First-principles data

[HSE06] GaAl3N4 in P-4m2: calculated Eg^dir = 4.590 eV [experiment: Al0.75Ga0.25N (alloy, wurtzite, P63mc): band gap = 5.25 eV (film, 300 K, deep-UV photoluminescence)]
[r2SCAN] AuCuInGaSe4 in I-4: formation energy = -0.47 eV per atom
[SevenNet-0 (machine-learned potential)] CaZnO2 in I41/amd: bulk modulus = 119 GPa
[PBEsol] hcp Ba in P63/mmc: D(E) averaged from about 0.2 eV below to about 0.2 eV above EF = 1.532 states/eV per atom, mean Fermi speed = 2.747 10⁵ m/s, modulus of rigidity (Hill average) = 4.51 GPa, VRH-averaged elastic modulus E = 11.49 GPa, single-crystal elastic constant C11 = 15.08 GPa, single-crystal elastic constant C12 = 10.47 GPa [experiment: Ba (Im-3m): Young's modulus = 12.7 GPa (293 K, low reliability); Ba (bcc, Im-3m): shear modulus = 4.9 GPa]